Calculations on ordered Ga0.25Al0.75N (P-43m) with r2SCAN meta-GGA (remark: without LO-TO splitting) yield a top optical phonon of 725 cm-1.
Calculations on ordered Hg0.5Cd0.5Se (P3m1) with DFT (PBEsol) (remark: without LO-TO splitting) yield a top optical phonon of 181 cm-1.
With Tersoff (force field), we obtain for lonsdaleite germanium (+3.6% equibiaxial strain in (10-10), other strain components zero) (remark: without LO-TO splitting) a top optical phonon of 310 cm-1. Experimentally, unstrained Ge (4-layer polytype, P63/mmc) has a highest zone-centre phonon of 299 cm⁻¹ (powder, Raman).
With PET-OMAD-S (machine-learned potential), we obtain for ordered Hf0.25Ti0.75Si2 (Amm2) (remark: without LO-TO splitting) a top optical phonon of 459 cm-1.
Calculations on Hf2N (P42/mnm) (+1.2% biaxial strain in the (001) plane) with SevenNet-l3i5 (machine-learned potential) (remark: without LO-TO splitting) yield a top optical phonon of 451 cm-1.
Calculations on SrPbSn2O6 (Pmm2) with MACE-MPA-0 (machine-learned potential) (remark: without LO-TO splitting) yield a top optical phonon of 694 cm-1.
Calculations on TiW (Cmmm) (+3% [010] uniaxial strain) with PET-MAD-S 1.6 (machine-learned potential) (remark: without LO-TO splitting) yield a top optical phonon of 228 cm-1.
With DFT (PBE), we obtain for lithium hydride (Fm-3m) (+1% [111] uniaxial strain) (remark: without LO-TO splitting) a top optical phonon of 581 cm-1. In experiments on unstrained LiH (Fm-3m), the highest zone-centre phonon is 592 cm⁻¹ (zone-centre TO phonon).
Calculations on MgZnSe2 (Cm) with MACE-MPA-0 (machine-learned potential) (remark: without LO-TO splitting) yield a top optical phonon of 264 cm-1.
With PET-OMat-S (machine-learned potential), we obtain for ordered Cd0.5Hg0.5Ac2Ge (R-3m) (remark: without LO-TO splitting) a top optical phonon of 108 cm-1.
With PET-MAD-S 1.6 (machine-learned potential), we obtain for ordered Sn0.25Ge0.75Se2 (P-4) (remark: without LO-TO splitting) a top optical phonon of 298 cm-1.
Calculations on YScIn2N4 (R-3m) (-1.5% uniaxial strain along [11-20]) with r2SCAN meta-GGA (remark: without LO-TO splitting) yield a top optical phonon of 604 cm-1.